DFT results

According to r2SCAN meta-GGA, MnFe₂SiGe (space group P2/m) has an average DOS within approximately ±0.4 eV of the Fermi level of 0.588 states/eV per atom, a DOS spin polarization near E_F of -30.78 % and a maximum spin magnetic moment on a single atom of 3.437 μ_B.
According to GGA-PBEsol, Nb₁₀Mo (space group C2/m) (at 6 GPa) has an average DOS within approximately ±0.4 eV of the Fermi level of 1.230 states/eV per atom.
At the MS-PBEl level, TiVSn2S8 (space group P2/m) (remark: doubtful: the cells may be in different spin or electronic states, so their differences needn't come from the stated change) shows an average DOS within approximately ±0.4 eV of the Fermi level of 0.223 states/eV per atom and a DOS spin polarization near E_F of 53.40 %.
At the vdW-DF-C09 level, WTiSn₂Se₈ (space group C2/m) (+1% biaxial strain in the (001) plane, other dimensions held) (remark: doubtful: the average over energy may be far from the value at the Fermi level itself, and can even change the other way) shows an average DOS within approximately ±0.4 eV of the Fermi level of 0.516 states/eV per atom.
At the GGA-PBEsol level, Rb2MoWCl12 (space group R-3m) (+4.5% biaxial strain in the (0001) plane) (remark: doubtful: the average over energy may be far from the value at the Fermi level itself, and can even change the other way) shows an average DOS within approximately ±0.4 eV of the Fermi level of 0.562 states/eV per atom.
At the GGA-PBEsol level, FeSn₂ (space group Fddd) (spins alternating (010) planes) shows an average DOS within approximately ±0.4 eV of the Fermi level of 0.828 states/eV per atom, a maximum spin magnetic moment on a single atom of 1.211 μ_B and an energy difference E − E(FM start) of 45.66 meV per Fe atom. As measured, FeSn2 (I4/mcm) has an ordered moment of 1.7 μB (for Fe, 5 K, magnetic structure in MAGNDATA).
According to vdW-DF-cx, SiSbTe₃ (space group Cm) has an average DOS within approximately ±0.4 eV of the Fermi level of 0.412 states/eV per atom.
At the HSE06+D3(BJ) level, Hf₂Sn₃Te₁₀ (space group P-3m1) shows an average DOS within approximately ±0.4 eV of the Fermi level of 0.188 states/eV per atom.
According to GGA-PBEsol, Sc4GeTe3 (space group Cmmm) (P2/m order) has an average DOS within approximately ±0.4 eV of the Fermi level of 0.477 states/eV per atom and a total energy with respect to the Cmmm-ordered phase of 0.000 meV atom⁻¹.
According to optB88-vdW, Sr₃Pd₃Ga₂Sn (space group Imm2) has an average DOS within approximately ±0.4 eV of the Fermi level of 0.494 states/eV per atom.
At the SCAN+rVV10 level, V₆Cr₂Mo₃In (space group Immm) (at 9 GPa) shows an average DOS within approximately ±0.4 eV of the Fermi level of 0.730 states/eV per atom.
At the GGA-PBEsol level, Pb₅Ge₄Si₇ (space group Pm) shows an average DOS within approximately ±0.4 eV of the Fermi level of 0.233 states/eV per atom.
According to HISS, TiNb₁₅ (space group Pm-3m) has an average DOS within approximately ±0.4 eV of the Fermi level of 1.159 states/eV per atom.
At the r2SCAN meta-GGA level, ZrCr₂AlC₂ (space group P6₃/mmc) (on the lattice of TiCr2AlC2) shows an average DOS within approximately ±0.4 eV of the Fermi level of 0.742 states/eV per atom, a G_VRH of 140.1 GPa, a polycrystalline Young's modulus (Hill) of 348.9 GPa, a C11 of 394.9 GPa, a C12 of 118.1 GPa and a C13 of 168.3 GPa.
According to r2SCAN meta-GGA, TaNbAu₈Ag₂ (space group P4/mmm) (-1.5% uniaxial strain along [001]) has an average DOS within approximately ±0.4 eV of the Fermi level of 0.454 states/eV per atom.
According to r²SCAN+rVV10, HfTiCo₂B₆ (space group C2/m) has an average DOS within approximately ±0.4 eV of the Fermi level of 0.229 states/eV per atom.